Simulation summary

According to r2SCAN+D3(BJ), C12H18Cd2Cl4N6S2 (P-1, No. 2) has a unit-cell parameter a of 7.684 angstrom, a b-axis lattice constant of 8.606 angstrom, a c lattice constant of 8.714 angstrom, a ρ_calc of 2.150 g cm⁻³ and a mean distance to the closest neighbouring atom of 1.341 angstrom. Experimentally, C12H18Cd2Cl4N6S2 (P-1) has a = 7.744, b = 8.687, c = 8.756 Å (single crystal, 150 K, single-crystal X-ray diffraction, on the paper's own axes).
According to hybrid DFT (HSE06), K3AlF6 (potassium aluminum fluoride) (I4/m, No. 87) has a conduction-band effective mass of 0.55 mₑ.
According to DFT (r2SCAN), Ti2CoPt2Si4 (titanium cobalt platinum silicide) (P-3m1, No. 164) has a density of states within about 0.2 eV of the Fermi energy of 0.567 states/eV per atom, a VRH shear modulus G of 52.45 GPa, a Young's modulus (Voigt–Reuss–Hill average) of 142.8 GPa, a C11 of 263.3 GPa, a C12 of 135.9 GPa and a C13 of 125.4 GPa.
According to r2SCAN+D3(BJ), W3S2Se2Te2 (P3m1, No. 156) has a unit-cell parameter a of 3.322 angstrom, a c lattice constant of 20.48 angstrom, a ρ_calc of 8.730 g cm⁻³, a mean distance to the closest neighbouring atom of 2.557 angstrom, a shortest center-to-vertex distance in the W coordination polyhedron of 2.442 angstrom and a maximum first-shell W–neighbour separation r_max of 2.692 angstrom.